Simulation summary

| formula | symmetry | system | theory | remark | average volume per atom [Å3/atom] | expt. |
|---|---|---|---|---|---|---|
| ordered YAl$_{0.75}$Ga$_{0.25}$O$_3$ | P$\bar{1}$ | - | MACE-MPA-0+D3(BJ) (machine-learned potential) | - | 10.5 | - |
| Ag$_4$Al | Immm | - | PET-OMAD-S (machine-learned potential) | - | 16.3 | - |
| NdIr$_2$ | Fd$\bar{3}$m | - | DFT-r2SCAN | - | 18.5 | volume = 18.33 Å³/atom (diffraction) |
| K$_5$AuO$_2$Te | P4/mmm | - | DFT-PBEsol | - | 29.2 | - |
| ordered AlP$_{0.2}$Sb$_{0.8}$ | R3m | - | r²SCAN+SOC | - | 27.6 | - |
| Mo$_6$RuCo | Pm$\bar{3}$ | - | PET-OMat-S (machine-learned potential) | - | 15.0 | - |
| MoAl | Cmcm | - | AM05 | - | 14.9 | - |
| La$_2$RuGaSb | P4/mmm | - | MACE-MPA-0 (machine-learned potential) | - | 28.8 | - |
| Ge2Sb2O | Cmc21 | - | optB86b-vdW | doubtful: it relaxed to a cell whose proportions differ from the given one's by over 8% | 23.9 | - |
| TiSn$_2$ | I4/mmm | - | DFT-PBEsol | - | 20.5 | - |
| LiBaAs | P6$_3$/mmc | - | revTPSS | - | 27.2 | - |
| ScZn2SbO6 | R3 | +1.2% uniaxial strain along [0001] | DFT-PBEsol | - | 11.1 | - |
| YScGe$_2$ | Amm2 | - | DFT-PBEsol | - | 20.4 | - |
| Tl$_3$In$_2$Cl$_2$Br$_3$ | Cm | -2.4% (001) biaxial strain | DFT-r2SCAN | - | 34.7 | - |
| SnSiTe$_3$ | P$\bar{3}$1m | - | DFT (LDA) | - | 29.3 | - |
| NbCrCo | Imma | P = 3 GPa | PET-OMat-S (machine-learned potential) | - | 13.1 | - |
| RbICl$_2$ | R$\bar{3}$m | - | DFT-PBEsol | - | 32.5 | - |
| B2NP | P-4m2 | +2.4% biaxial strain in the (001) plane | DFT-PBEsol | - | 8.9 | - |
| CaFe2Si2 | I4/mmm | -2% uniaxial strain along [100] | HSE12 | doubtful | 17.0 | - |
| RuIrGa$_2$ | P4/mmm | - | DFT-PBEsol | - | 13.5 | - |
| MnO | Cmc2$_1$ | - | DFT-PBEsol | doubtful: it relaxed to a cell whose proportions differ from the given one's by over 8% | 12.0 | MnO (Fm-3m): volume = 10.97 Å³/atom (diffraction) |
| In6AlP6Sb | R3m | - | DFT-PBEsol | - | 25.8 | - |
| KNaTiF6 | P312 | - | SevenNet-0 (machine-learned potential) | - | 17.4 | - |
| TiNi2 | Fd-3m | - | MS1 | - | 12.1 | - |